DFT results

Task: estimate the MACE-MPA-0 (machine-learned potential) result for Sn2PdLi [Fm-3m].
Answer: formation energy -0.4 eV per atom

Task: estimate the GLLB-SC result for RbScHf2O6 [Amm2] (at 7.5 GPa).
Answer: hole mass (harmonic mean over directions) 1.933 m_e

Q: What does HSE06@PBE give for Ge2CO6 [C2]?
A: The calculated band gap is 5.7 eV.

Q: What does GW (G0W0@PBE) give for rutile SnO2 [P42/mnm]?
A: The calculated smallest direct gap is 1.999 eV.
In the lab, SnO2 (P42/mnm) shows a band gap of 3.6 eV (300 K, optical).